DFT results

## B2 Ca1 O4 [C2/c]
DFT (r2SCAN) results
theoretical density: 2.72 g cm⁻³
energy relative to competing phases: 25 meV per atom
atomisation energy per atom: 6.60 eV atom⁻¹
observed: B2 Ca1 O4 (calciborite, Pccn): density 2.88 g/cm³

## Ga1 Ir1 La1 [Pnma]
DFT (r2SCAN) results
formation energy from the elements: -0.85 eV atom⁻¹

## Cu1 F6 Fe1 [R-3]
DFT (PBE) results
V/N: 13.5 Å3/atom

## Ac1 N1 O2 Si1 [C2]
DFT (r2SCAN) results
net spin moment: 0.00 μB/atom

## As1 Mn2 Na1 Se1 [P3m1]
DFT (r2SCAN) results
theoretical density: 4.31 g cm⁻³
atomisation energy per atom: 3.38 eV atom⁻¹

## I1 Ni2 Te1 [P4mm]
DFT (r2SCAN) results
formation energy from the elements: -0.08 eV atom⁻¹

## Ag1 Cl6 Cs2 Sb1 [P4/mmm]
r2SCAN+rVV10 results
theoretical density: 3.91 g cm⁻³
energy relative to competing phases: 28 meV per atom
atomisation energy per atom: 3.10 eV atom⁻¹

## B4C3 [I-43d]
DFT (r2SCAN) results
net spin moment: 0.00 μB/atom

## B1 Co1 Re1 [P-62m]
DFT (r2SCAN) results
site magnetic moment (max.): 0.99 Bohr magnetons
net magnetization: 0.55 T
abs(P(EF)): 12 %
magnetic energy difference ΔE = E_other − EFM (lowest-energy other order): 19.9 meV per magnetic atom

## Be1 Ge1 N2 [Pna2_1]
hybrid DFT (HSE06) results
computed Eg (direct): 5.10 eV
theoretical density: 4.99 g cm⁻³
observed: Be1 Ge1 N2 (Pmc21): band gap 4.9 eV (powder, diffuse reflectance)

## Ni1 Rh1 [P-6m2]
DFT (r2SCAN) results
V/N: 12.5 Å3/atom

## Ca1 Cl2 [R-3m]
r2SCAN+rVV10 results
V/N: 27.4 Å3/atom
observed: Ca1 Cl2 (Pnnm): volume 28.09 Å³/atom (diffraction)

## B1 C2 Sc2 [I4/mmm]
DFT (PBE) results
shear modulus μ: 71.7 GPa
tensile modulus: 183 GPa

## La2 Pt2 Sr1 [P4/mbm]
DFT (PBE) results
theoretical density: 8.96 g cm⁻³
energy relative to competing phases: 61 meV per atom
atomisation energy per atom: 5.10 eV atom⁻¹
electronic DOS g(EF): 0.85 per eV per atom

## C7 I2 Y1 [C2/m]
r2SCAN+rVV10 results
theoretical density: 4.08 g cm⁻³
atomisation energy per atom: 6.54 eV atom⁻¹
electronic DOS g(EF): 0.169 per eV per atom

## As2 Mn1 Na1 Zn1 [I-4m2]
DFT (r2SCAN) results
computed energy gap: 0.00 eV